Computed values

Crystal & Symmetry & Case & Theory & Remark & Result & measured \\
\hline
rhombohedral Ni3Pd4 & R-3m, rhombohedral & spins ferromagnetic & PW91 & doubtful: it includes the strain energy of another functional's geometry & ΔEf 0.08 eV per atom & - \\
VMoCo2Si2 & Pmn21 & -1.5% biaxial strain in the (001) plane & DFT (PBEsol) & - & largest V–ligand distance in the first coordination shell 3.160 Å; perpendicular strain ε⊥ along the (001) normal 1.233 % & - \\
ZrTiSe4 & P21/m & - & DFT (PBEsol) & - & first-shell ⟨d⟩ at the Se site 2.668 Å & - \\
monoclinic Se4SnW & P2/m, monoclinic & - & LDA (VWN) & - & density of states within about 0.2 eV of the Fermi energy 0.390 states/eV per atom & - \\
hexagonal MgP4Rh6 & P-6m2, hexagonal & -1% biaxial strain in the (0001) plane & DFT (PBEsol) & - & V/N 13.4 Å^3/atom & unstrained MgP4Rh6 (P-6m2): volume 13.69 Å³/atom (diffraction) \\
ordered WSe1.5Te0.5 & - & nanosheet, +3% uniaxial strain in its plane, at right angles to a shortest lattice vector & DFT (PBEsol) & doubtful & ionization energy 5.26 eV & - \\
orthorhombic Cr2Rh2Tm & Fddd, orthorhombic & - & DFT (PBE) & - & ΔEf -0.01 eV per atom & - \\
monoclinic Mg5O7Zn2 & C2/m, monoclinic & +3% biaxial strain in the (100) plane & DFT (PBEsol) & - & direction-averaged hole mass mh (harmonic mean) 1.422 m_e & - \\
hexagonal HfPRu & - & -3% biaxial strain in the (11-20) plane & DFT (PBE) & - & density of states within about 0.2 eV of the Fermi energy 0.553 states/eV per atom & - \\
hcp Al & P63/mmc & started as hcp & r2SCAN meta-GGA & doubtful & average band velocity magnitude at EF 15.04 10⁵ m/s & - \\
monoclinic Al2CaMg2 & Cm, monoclinic & - & PET-OMat-S (machine-learned potential) & - & V/N 24.5 Å^3/atom & - \\
trigonal CHfMo2N3Ti & P3m1, trigonal & +3.6% uniaxial strain along [1-100] & DFT (PBE) & - & density of states within about 0.2 eV of the Fermi energy 0.655 states/eV per atom; E_strain 13.52 meV per atom; axial stress under uniaxial loading (tensile positive) 12.12 GPa & - \\
trigonal ordered Ga0.5Al0.5Sb & P3m1, trigonal & - & DFT (PBE) & - & minimum optical phonon frequency ω_min at the Γ point (imaginary modes negative) 42.58 cm⁻¹ & - \\
OPb & - & nanosheet, +1.5% uniaxial strain in its plane, at right angles to a shortest lattice vector & HSE06 hybrid DFT & - & electron affinity 1.79 eV & - \\
orthorhombic F3Hf2N3Pb2 & Pmmm, orthorhombic & at 8 GPa & DFT (PBE) & - & largest Hf–ligand distance in the first coordination shell 2.266 Å; ΔV/V -5.659 % & - \\
rhombohedral As2BGa & R3m, rhombohedral & - & r2SCAN+D3(BJ) & - & V/N 17.9 Å^3/atom & - \\